trigonal WMo<sub>2</sub>O<sub>6</sub> (space group P321) by r²SCAN+U → maximum magnetic moment on an individual atom 1.79 μB, saturation magnetization 0.66 T, energetic preference for ferromagnetism over the lowest-lying alternative ordering 5 meV per magnetic atom
rhombohedral LaOF by r²SCAN → V/N 15.9 Å3/atom; vs experiment: volume = 15.96 Å³/atom (diffraction)
rhombohedral CoBe<sub>8</sub>Ga (space group R3m) by GGA-PBEsol → E<sub>form</sub> -0.04 eV atom⁻¹
orthorhombic PbPtSe (space group Pca2<sub>1</sub>) by HSE → calculated band-gap energy 0.00 eV
monoclinic GdAlNb<sub>2</sub>O<sub>6</sub> (space group C2/m) by r²SCAN (remark: the magnetic order is undecided) → net magnetic moment μ 0.70 μB per atom
triclinic La<sub>2</sub>LuTh<sub>4</sub>N<sub>7</sub> (space group P1) by r²SCAN → 633 nm reflectivity contrast between light polarizations 13 points, redness minus yellowness (a* − b*) 47
orthorhombic TlAgZn<sub>2</sub>As<sub>2</sub>S<sub>6</sub> (space group I222), temperature: 300 by Boltzmann equation in r²SCAN → isotropic average of the lattice thermal conductivity tensor at 300 K (Boltzmann transport, r2SCAN meta-GGA) 0.49 W m-1 K-1, lowest directional κ<sub>L</sub> at 300 K (r2SCAN, phonon BTE) 0.45 W m-1 K-1, κ<sub>ph</sub> anisotropy ratio (max/min, 300 K, r2SCAN-BTE) 1.20, mean relative phonon linewidth at 300 K (r2SCAN) 3.4 %, wave-like tunneling fraction of the lattice thermal conductivity at 300 K calculated with r2SCAN 39 %
delafossite AgScO<sub>2</sub> by r²SCAN → E<sub>form</sub> -2.51 eV atom⁻¹